Computed values

| Crystal | Symmetry | Case | Theory | Remark | Result | lab value |
|---|---|---|---|---|---|---|
| Pu2Pt2Sn | P4/mbm | - | DFT-HSE06 | - | magnetic moment 2.07 μB/atom | - |
| monoclinic C4H4N8O2 | P21/c, #14 | under an applied pressure of 6 GPa | r2SCAN+D4 | - | mean atomic volume 8.2 A^3/atom | C4H4N8O2 (P21/c) at ambient pressure: volume = 10.03 Å³/atom (153 K, diffraction) |
| trigonal VMo2Si3C6 | P3m1, #156 | +3% strain applied along the [1-100] axis | DFT-PBEsol | - | mean atomic volume 11.3 A^3/atom | - |
| monoclinic ordered In0.5Al1.5S0.5Te2.5 | Cm, #8 | - | rMS-RPBEl | - | calculated Eg (direct) 1.061 eV | - |
| monoclinic AgTeO3 | P21/m, #11 | - | SevenNet-0 (machine-learned potential) | - | mean atomic volume 14.4 A^3/atom | - |
| zinc blende magnesium selenide | F-43m, #216 | applied [001]–[110] shear of +2.25% | DFT-HSE06 | - | electron effective mass 0.20 mₑ | - |
| monoclinic KP3O8 | C2/m, #12 | - | DFT-PBEsol | - | minimum optical phonon frequency ω_min at the Γ point (imaginary modes negative) -38.68 cm^-1; average high-frequency dielectric constant 2.660; threshold energy for strong absorption (10 per micrometer) 6.588 eV; reflectivity at 589 nm 6.791 %; n at 589 nm 1.705; Im(ñ) at 589 nm 0.000 | - |
| trigonal NbSn2Se2Te4 | P3m1, #156 | - | r2SCAN+rVV10 | - | mean atomic volume 28.2 A^3/atom | - |
| trigonal NiAuAgSn2 | P3m1, #156 | - | DFT-HSE06 | - | density of electronic states g(E) within roughly 0.2 eV on either side of the Fermi level 0.253 states/eV per atom | - |
| monoclinic CoBr3 (cobalt(III) bromide) | C2/m, #12 | - | r2SCAN+rVV10 | - | avg. NN distance at the Br site (2 neighbors) 2.391 Å | - |
| tetragonal Pd10InHgSe2 | I4/mmm, #139 | biaxially strained by +2% in the (001) plane | OFR2 | - | density of electronic states g(E) within roughly 0.4 eV on either side of the Fermi level 0.388 states/eV per atom | - |
| CdHgZn3S5 | R3m | - | DFT-r2SCAN | - | mean atomic volume 21.9 A^3/atom | - |
| cubic Ni2AgPb | Fm-3m, #225 | - | PBEsol+DMFT | - | highest long-lived on-site d-electron moment in the paramagnetic (PM) phase 0.077 μ_B; instantaneous d-shell moment (maximum over sites) 0.941 μ_B; quasiparticle mass enhancement factor m*/mb 1.435 | - |
| TaPtSi | Pnma | +0.75% biaxial strain in the (001) plane | DFT-HSE06 | - | density of electronic states g(E) within roughly 0.4 eV on either side of the Fermi level 0.389 states/eV per atom; strain energy Es 1.726 meV per atom; mean in-plane stress (negative in compression) 2.590 GPa | - |
| orthorhombic YGe3 | Cmcm, #63 | under an applied pressure of 2 GPa | DFT-r2SCAN | - | lattice parameter a 3.981 Å; unit cell dimension b 20.91 Å; cell parameter along the c axis 3.878 Å; ρ 6.313 g cm⁻³; mean NN distance 2.590 Å; shortest Y nearest-neighbour distance 2.939 Å | - |
| orthorhombic ZnInGaSnN4 | Aem2, #39 | Cm configuration, 100% heteroatomic pairs | CAM-B3LYP | doubtful: it includes the strain energy of another functional's geometry | energy difference ΔE with respect to the Pm ordered configuration -48.58 meV per atom | - |
| monoclinic ScBiO3 | Cc, #9 | -0.75% strain applied along the [001] axis | DFT-HSE06 | - | calculated Eg (direct) 3.898 eV | - |
| hexagonal Nb5AlC2 | P-6m2, #187 | - | DFT-r2SCAN | - | formation energy from the elements -0.48 eV/atom | - |
| orthorhombic PbZn2SnS4 | Pmmm, #47 | - | DFT-PBEsol | - | mean atomic volume 20.4 A^3/atom | - |
| trigonal SnZnSSe | P3m1, #156 | (0001) plane strained biaxially by +3%, remaining dimensions unchanged | LAK | - | reciprocal of the direction-averaged inverse hole effective mass 0.509 mₑ | - |
| L12 TaCo3 | - | applied [001]–[110] shear of +0.75% | DFT-r2SCAN | - | density of electronic states g(E) within roughly 0.2 eV on either side of the Fermi level 0.717 states/eV per atom; average vF 2.934 10⁵ m/s; strain energy Es 0.394 meV per atom; τ 1.424 GPa | - |
| L12 TiCo3 | Pm-3m, #221 | biaxially strained by -3% in the (110) plane | DFT-r2SCAN | doubtful | magnetic moment 0.70 μB/atom | - |
| rhombohedral CsCoS2 | R3m, #160 | - | r2SCAN+rVV10 | - | formation energy from the elements -0.80 eV/atom | - |
| tetragonal Mn3AuN | P-4m2, #115 | biaxially strained by +3% in the (110) plane | DFT-PBEsol | doubtful: two programs disagree under PBEsol | strain energy Es 15.85 meV per atom | - |